First-principles data

formula, symmetry, system, functional, remark, result, experiment
tetragonal Zr₂ScFe₂Cu, #107, +1.2% biaxial strain in the (110) plane, DFT-r2SCAN, -, electronic DOS in a window of about ±0.4 eV centered on the Fermi energy 0.597 states/eV per atom; strain energy per atom 3.619 meV/atom; mean in-plane normal stress in the tension-positive convention 3.074 GPa, -
monoclinic CaMnCl₄, #10, -, r²SCAN+rVV10+SOC, -, largest local spin magnetic moment μ_spin 4.538 Bohr magnetons; maximum absolute site-resolved orbital moment m_orb 0.001 Bohr magnetons, -
triclinic C₆H₁₄AuN₄O₁₂, #2, -, BEEF-vdW, doubtful: it includes the strain energy of another functional's geometry, E_f -0.7 eV per atom, -
rhombohedral FeMn₃Ni₃, #160, on the lattice of FePt3Ni3, DFT-PBEsol, -, net spin moment 1.9 Bohr magnetons per atom, -
monoclinic C₅H₇N₃O₃, #14, at 2 GPa, r²SCAN+D3(BJ), -, unit-cell edge length c 10.82 Å; ρ_calc 1.765 g/cm^3; average distance from each atom to its closest neighbor 1.177 Å; distance from hydrogen to the closest atom in its first coordination shell 1.079 Å; longest center-to-vertex distance in the H coordination polyhedron 1.088 Å; ΔV/V0 -9.613 %, -
tetragonal Ta₃W₄, #139, -, r²SCAN+SOC, -, electronic DOS in a window of about ±0.2 eV centered on the Fermi energy 0.599 states/eV per atom, -
cubic MgBe₃Se₄, #215, +3% biaxial strain in the (001) plane, DFT-HSE06, -, calculated minimum direct band gap 3.364 eV; directionally averaged hole effective mass (harmonic mean) 0.448 m0; strain energy per atom 11.19 meV/atom; mean in-plane normal stress in the tension-positive convention 3.011 GPa, -
Pb3Hg5S8, P3m1, -, DFT-r2SCAN, -, unit cell dimension a 4.226 Å; unit-cell edge length c 30.32 Å; ρ_calc 6.661 g/cm^3; average distance from each atom to its closest neighbor 2.621 Å, -
triclinic MgCdCoAs₂O₈, #1, +0.8% biaxial strain in the (001) plane, DFT-PBEsol, -, unit cell dimension a 5.317 Å; b-axis lattice constant 5.320 Å; unit-cell edge length c 6.757 Å; ρ_calc 4.708 g/cm^3; average distance from each atom to its closest neighbor 1.792 Å; distance from magnesium to the closest atom in its first coordination shell 1.975 Å, -
La3NbO7, Cmcm, -, DFT-HSE06, -, longest center-to-vertex distance in the Nb coordination polyhedron 1.996 Å, -
monoclinic Ag₄Au₅Mn, #10, -, WC, not the ground state, net spin moment 0.4 Bohr magnetons per atom, -
tetragonal carbon ditelluride, #136, -, r²SCAN+D3(BJ), -, calculated minimum direct band gap 1.685 eV, -
trigonal B₄NP₂As, #156, -, GFN1-xTB (tight binding), without LO-TO splitting, maximum zone-center phonon frequency (no LO-TO splitting) 897 cm-1, -
tetragonal HfRh, #123, on the lattice of NbRh, DFT (LDA), -, electronic DOS in a window of about ±0.2 eV centered on the Fermi energy 0.852 states/eV per atom; avg. Fermi velocity vF 6.213 10⁵ m/s, -
Ga2AlN2P, P3m1, at 15 GPa, r²SCAN+rVV10, -, calculated energy band gap 0.0 eV, -
full-Heusler ZrCo₂Ga, #225, +2% biaxial strain in the (001) plane, DFT-PBEsol, -, net spin moment 0.2 Bohr magnetons per atom, -
CaLaFe4Si4, P4/mmm, -, DFT-r2SCAN, -, "C33 133.2 GPa; C44 75.12 GPa; VRH Poisson's ratio 0.221; speed of sound (longitudinal, polycrystalline) 6.193 km/s; isotropic aggregate VS 3.705 km/s; Debye temperature from elastic constants 486.9 K", -
rhombohedral Sc₂BiS, #166, -, DFT (LDA), -, "C13 77.15 GPa; C33 142.6 GPa; C44 69.56 GPa; VRH Poisson's ratio 0.289; speed of sound (longitudinal, polycrystalline) 4.758 km/s; isotropic aggregate VS 2.592 km/s", -
rhombohedral SrCa₂In₄O₉, #155, -, DFT (LDA), -, calculated energy band gap 1.6 eV, -
rhombohedral KTmO₂, #166, -, DFT-r2SCAN, -, average volume per atom 16 Å3/atom, -
keatite (SiO2), P43212, +1.5% uniaxial strain along [001], DFT-r2SCAN, -, calculated minimum direct band gap 6.279 eV, "unstrained SiO2 (P42/mnm): optical gap 8.75 eV (single crystal, 290 K, optical absorption threshold)"
Ba2PbTe3, P-3m1, +2% biaxial strain in the (0001) plane, PET-MAD-S 1.6 (machine-learned potential), -, average volume per atom 41 Å3/atom, -
rhombohedral AlCuF₆, #148, -, SevenNet-l3i5 (machine-learned potential), -, G_Hill 41.93 GPa; Young's modulus (Voigt–Reuss–Hill average) 92.31 GPa; C11 78.58 GPa; C12 -10.16 GPa; C13 31.38 GPa; C33 124.1 GPa, -
rhombohedral MoAu₃, #166, -, DFT-PBEsol, -, average volume per atom 16 Å3/atom, -